DFT results

Q: What does CAM-B3LYP give for La3CuGeSe7 in P6_3 (structure relaxed with r2SCAN+rVV10)?
A: The calculated band gap is 4.78 eV.
In experiments on La3CuGeSe7 (P63), the band gap is 2.0 eV (hexagonal, approximate value).

Q: What does HSE06 give for Tl4Ta2S11 in P-1?
A: The calculated least direct gap is 2.41 eV.

Q: What does B3LYP give for CuHg(SeO3)2 in P2_1/c (remark: it relaxed far from the starting structure; in its own antiferromagnetic order)?
A: The net magnetic moment is 0.00 μB/atom.

Task: estimate the r²SCANh result for O3-LiVO2.
Answer: lattice constant a 2.910 Å and lattice constant c 14.484 Å
In the lab, it shows a = 2.84, c = 14.7 Å (α-NaFeO2 type).

Task: estimate the HSE06 result for AgNbO3 in Pbcm.
Answer: formation energy -1.95 eV/atom

Q: What does revPBE give for cubic Sc2O3 in Ia-3?
A: The calculated least direct gap is 3.88 eV.
Experiment gives it a band gap of 6.0 eV (cubic).

Task: estimate the LDA result for ZnBr2 in I4_1/acd.
Answer: volume 26.6 Å³/atom
When it is measured, the volume is 29.42 Å³/atom (diffraction).

Task: estimate the PBE result for α-Hf.
Answer: longitudinal speed of sound 3.72 km/s, transverse speed of sound 2.06 km/s and Debye temperature 242 K
In the lab, it shows a longitudinal speed of sound of 3671 m/s, or 3.671 km/s (hcp, 293 K), a transverse speed of sound of 2000 m/s, or 2 km/s (hcp) and a Debye temperature of 256 K (hcp).

Task: estimate the AM05 result for KB6 in Pm-3m.
Answer: formation energy 0.02 eV/atom

Q: What does revPBE+D3 give for LaRu4Sb12 in Im-3?
A: The volume is 23.1 Å³/atom.

Q: What does r²SCAN+D3 give for half-Heusler TiNiSb?
A: The formation energy is -0.57 eV/atom.

Q: What does PBE give for NiCO3 in R-3c?
A: The volume is 9.2 Å³/atom.
When it is measured, the volume is 8.98 Å³/atom (diffraction).

Q: What does G0W0 from r²SCAN give for perovskite KMgF3 in Pm-3m (geometry optimized with r2SCAN)?
A: The calculated band gap is 12.42 eV.

Task: estimate the optB86b-vdW result for Ba2CuTeO6 in C2/m (remark: without LO-TO splitting).
Answer: highest zone-center phonon frequency 641 cm-1

Task: estimate the PBE0 result for cubic perovskite CsSnCl3.
Answer: lattice constant a 5.603 Å
Experimentally, it has a = 5.589 Å (powder XRD).

Task: estimate the r2SCAN result for rock-salt MnO.
Answer: lattice constant a 4.416 Å
Experiment gives it a = 4.445 Å (rocksalt, 300 K, diffraction).

Q: What does RPBE give for Co2SiO4 in Pnma?
A: The volume is 11.1 Å³/atom.
Experiment gives it a volume of 10.62 Å³/atom (diffraction).

Task: estimate the revPBE result for CeWO4Cl in Pc.
Answer: net magnetic moment 0.14 μB/atom

Task: estimate the r²SCAN+D3 result for Ba3Er2P4S16 in Pbcn (remark: 4f levels left out).
Answer: calculated least direct gap 2.73 eV

Task: estimate the PBE+U result for zircon-type TbVO4.
Answer: lattice constant a 7.227 Å and lattice constant c 6.337 Å
Experimentally, it has a = 7.166, c = 6.317 Å (zircon, powder x-ray diffraction).

Task: estimate the r²SCAN+D4 result for foordite (SnNb2O6).
Answer: volume 12.9 Å³/atom
When SnNb2O6 (C2/c) is measured, the volume is 12.87 Å³/atom (diffraction).

Q: What does PBEsol give for marcasite-type OsP2 in Pnnm?
A: The volume is 14.6 Å³/atom.
Measurements on it find a volume of 14.64 Å³/atom (diffraction).

Q: What does optB88-vdW give for V6O13 in C2/m?
A: The volume is 11.5 Å³/atom.
When it is measured, the volume is 11.49 Å³/atom (diffraction).

Q: What does PBEsol give for alpha-BiTaO4 (remark: of the electrons alone, at long wavelengths)?
A: The refractive index is 2.45 and the birefringence is 0.0919.